rock-salt SnSe (Fm-3m)
functional: WC
bulk modulus B: 55 GPa
experiment: SnSe (Pnma): bulk modulus 31 GPa (isothermal)

monoclinic GeTi2O6 (C2)
functional: MACE-MPA-0+D3(BJ) (machine-learned potential)
bulk modulus B: 14 GPa

purple plague (AuAl2) (Fm-3m), on the lattice of AuGa2
functional: optB88-vdW
bulk modulus B: 67 GPa

AlAs (Pa-3)
functional: DFT (LDA)
bulk modulus B: 74 GPa
experiment: AlAs (F-43m): bulk modulus 75.3 GPa

tetragonal ordered Hg0.8Zn0.2Se (I-4m2)
functional: PET-MAD-S 1.6 (machine-learned potential)
bulk modulus B: 49 GPa

AlBAs2 (P-4m2)
functional: DFT (PBE)
bulk modulus B: 89 GPa

rhombohedral Eu2OTe (R-3m)
functional: MACE-MPA-0 (machine-learned potential)
bulk modulus B: 57 GPa

Cu (Fm-3m)
functional: DFT (PBE)
remark: doubtful
bulk modulus B: 142 GPa
experiment: bulk modulus 142 GPa (0 K)

SrMgS2 (R-3m)
functional: DFT (PBEsol)
bulk modulus B: 64 GPa

monoclinic MgCuZn2O4 (Pm)
functional: MACE-MPA-0 (machine-learned potential)
bulk modulus B: 122 GPa

rhombohedral RhAl4 (R-3m)
functional: MACE-MPA-0 (machine-learned potential)
bulk modulus B: 93 GPa

cubic MnFeGa4O8 (F-43m)
functional: PET-OMat-S (machine-learned potential)
remark: not the ground state
bulk modulus B: 159 GPa